compound  space group  case  theory  result  measured
MgZnSe₂  R3̄m  +2% [0001] uniaxial strain  DFT-PBE  a 3.833 Å; cell parameter along the c axis 19.22 Å; crystallographic density D_x 5.044 g/cm^3; mean nearest-neighbour (NN) spacing 2.716 Å; smallest first-neighbour distance of selenium 2.701 Å; longest center-to-vertex distance in the Se coordination polyhedron 2.764 Å  -
copper monoxide  P6₃/mmc  P = 0.5 GPa  PBE+D3(BJ)  a 3.204 Å; cell parameter along the c axis 16.78 Å; crystallographic density D_x 5.313 g/cm^3; mean nearest-neighbour (NN) spacing 1.850 Å; smallest first-neighbour distance of oxygen 1.850 Å; longest center-to-vertex distance in the O coordination polyhedron 1.851 Å  CuO (monoclinic, C2/c) at ambient pressure: density 6.4 g/cm³ (298 K)
GeSi₄C₄Sn  P3m1  -  DFT-PBE  a 3.293 Å; cell parameter along the c axis 14.22 Å; crystallographic density D_x 4.373 g/cm^3; mean nearest-neighbour (NN) spacing 1.970 Å  -
PtTe  R3̄m  -  PBE+D3(BJ)  a 3.969 Å; cell parameter along the c axis 19.63 Å; crystallographic density D_x 12.01 g/cm^3; mean nearest-neighbour (NN) spacing 2.605 Å; smallest first-neighbour distance of tellurium 2.605 Å; longest center-to-vertex distance in the Te coordination polyhedron 2.605 Å  a = 3.953, c = 19.794 Å (single crystal, 200 K, single-crystal X-ray diffraction)